DFT results

Within DD-RSH-CAM, ZrTiPt2Si2 (R3m) is found to have a theoretical width of the largest electronic gap close to EF of 1.551 eV and a theoretical electronic gap between occupied and empty levels of 1.551 eV.

Within vdW-DF, Tc(Ru) (site 1 of 3) in tetragonal Ru2Ge3 (1 in 16) is found to have a theoretical width of the largest electronic gap close to EF of 0.337 eV and a theoretical electronic gap between occupied and empty levels of 0.000 eV. Experimentally, undoped Ru2Ge3 (high-temperature, P-4c2) has a band gap of 0.34 eV (thermal gap).

Within HSEsol, a neutral Se vacancy in Mo3VS6Se2 (P-6m2) (36-atom cell) (remark: doubtful) is found to have a theoretical width of the largest electronic gap close to EF of 0.232 eV, a total magnetic moment per cell of 0.500 μB and a largest on-site spin moment of 0.155 μB.

6H-Ba4Ta2O9 (P63/m) was studied in HSEsol, where its theoretical width of the largest electronic gap close to EF equals 5.568 eV and its theoretical electronic gap between occupied and empty levels equals 5.568 eV.

Within HSE06, V(Bi)^0 in Nb2Co2GaBi (I-42d) (24-atom cell) is found to have a theoretical width of the largest electronic gap close to EF of 0.393 eV and a theoretical electronic gap between occupied and empty levels of 0.000 eV.

Na substituting for Sr in Sr2OsH6 (Fm-3m) (1 in 8) was studied in PBEsol, where its theoretical width of the largest electronic gap close to EF equals 2.400 eV and its theoretical electronic gap between occupied and empty levels equals 0.000 eV.

Se(Hg)^0 in Cd3HgSe2Te2 (Amm2) (32-atom cell) was studied in r²SCAN, where its theoretical width of the largest electronic gap close to EF equals 0.762 eV and its theoretical electronic gap between occupied and empty levels equals 0.762 eV.

Within GW (G₀W₀@r2SCAN), He(i)^0 in r-BN (50-atom cell) is found to have a theoretical width of the largest electronic gap close to EF of 5.763 eV and a theoretical electronic gap between occupied and empty levels of 5.763 eV. In experiments on undoped BN (3-layer polytype, R3m), the optical gap is 5.95 eV (8 K, micro-photoluminescence).

Within SCAN, Al2PSb (R3m) is found to have a theoretical width of the largest electronic gap close to EF of 0.652 eV and a theoretical electronic gap between occupied and empty levels of 0.652 eV.

Ru(Hf) in 1T-HfSe2 (P-3m1) (11.1% Ru) was studied in HISS (remark: doubtful), where its theoretical width of the largest electronic gap close to EF equals 0.818 eV. As measured, undoped HfSe2 (P-3m1) has a band gap of 1.1 eV.

Fe(Cu) in CuWO3F2 (P21/m) (1 in 4) was studied in DSH (remark: doubtful), where its theoretical width of the largest electronic gap close to EF equals 2.926 eV.

In2Ga2PAs3 (Pm) was studied in HSE06, where its theoretical width of the largest electronic gap close to EF equals 0.876 eV and its theoretical electronic gap between occupied and empty levels equals 0.876 eV.